Simulation summary

Compound  Symmetry  Functional  Remark  Highest-frequency Γ mode without LO–TO splitting [cm^-1]  experiment
CO2  P4_32_12  DFT-PBE  without LO-TO splitting  1214  CO2 (alpha-CO2 (cubic), Pa-3): highest zone-centre phonon 2344 cm⁻¹ (film, 65 K, infrared transmission spectroscopy)